Simulation summary

MnGa4 (space group Im-3m) | DFT-r2SCAN | lattice parameter along the a axis: 5.576 Å; vs experiment: a = 5.596 Å (cubic PtHg4 type, 300 K, powder X-ray diffraction)
calomel (mercury monochloride) | rVV10 | lattice parameter along the a axis: 4.462 Å | unit cell dimension c: 11.172 Å; vs experiment: a = 4.46, c = 10.91 Å (HgCl type)
NdPt2 (space group Fd-3m) | r²SCANh | lattice parameter along the a axis: 7.739 Å; vs experiment: a = 7.694 Å (C15 Cu2Mg type)
burnt lime (CaO) | vdW-DF3-opt2 | lattice parameter along the a axis: 4.781 Å; vs experiment: a = 4.8 Å (cF8)
W5B21 (space group P6_3/m) | DFT-PBE | lattice parameter along the a axis: 8.998 Å | unit cell dimension c: 6.364 Å
monoclinic MoO2 (space group P21/c) | revPBE+D3 | lattice parameter along the a axis: 5.539 Å | b: 4.881 Å | unit cell dimension c: 5.634 Å | lattice angle β: 120.10 deg; vs experiment: a = 5.611, b = 4.856, c = 5.628 Å (monoclinic, on the paper's own axes)
normal spinel magnesium aluminium oxide | DFT-HSE06 | lattice parameter along the a axis: 8.077 Å; vs experiment: a = 8.086 Å (spinel)
Ag6Mo10O33 (space group P-1) | DFT-HSE06 (remark: it relaxed far from the starting structure) | lattice parameter along the a axis: 7.542 Å | b: 8.530 Å | unit cell dimension c: 11.592 Å | unit cell angle ∠(b, c): 87.88 deg | lattice angle β: 76.45 deg | interaxial angle gamma: 76.84 deg
chalcopyrite copper aluminium ditelluride | LAK | lattice parameter along the a axis: 6.154 Å | unit cell dimension c: 12.178 Å; vs experiment: a = 5.976, c = 11.8 Å (chalcopyrite, 298 K)
Ca12Al14O33 (space group I-4) | rev-vdW-DF2 | lattice parameter along the a axis: 12.043 Å | unit cell dimension c: 11.941 Å
C15 YFe2 (space group Fd-3m) | BLYP | lattice parameter along the a axis: 7.366 Å; vs experiment: a = 7.36 Å
SrIn2As2 (space group P6_3/mmc) | r²SCANh | lattice parameter along the a axis: 4.241 Å | unit cell dimension c: 18.190 Å; vs experiment: a = 4.222, c = 18.11 Å (hexagonal EuIn2P2 type, single crystal, 200 K, single-crystal X-ray diffraction)
CsErZnSe3 (space group Cmcm) | revTPSS | lattice parameter along the a axis: 4.108 Å | b: 16.129 Å | unit cell dimension c: 10.806 Å; vs experiment: a = 4.117, b = 15.816, c = 10.857 Å (153 K, diffraction, on the paper's own axes)
galena (PbS) (space group Fm-3m) | BEEF-vdW | lattice parameter along the a axis: 6.059 Å; vs experiment: a = 5.92 Å (NaCl type, 298 K)
K2AgIn3Se6 (space group C2/c) | rVV10 | lattice parameter along the a axis: 11.848 Å | b: 11.845 Å | unit cell dimension c: 21.541 Å | lattice angle β: 98.23 deg
Tl3AsS4 (space group Pnma) | DFT-HSE06 | lattice parameter along the a axis: 9.223 Å | b: 11.137 Å | unit cell dimension c: 9.307 Å; vs experiment: a = 8.894, b = 10.855, c = 9.079 Å (diffraction, on the paper's own axes)